Calculated properties

Within HSE06@PBE, La2BiAlO6 (space group P-6m2) is found to have a calculated direct band gap of 3.734 eV.
Within HSE06, ordered Mg₀.₅Zn₀.₅O (space group #123) (+1% uniaxial strain along [100]) is found to have a calculated direct band gap of 4.881 eV. In experiments on Mg0.5Zn0.5O (alloy, P63mc), the band gap is 4.5 eV (film).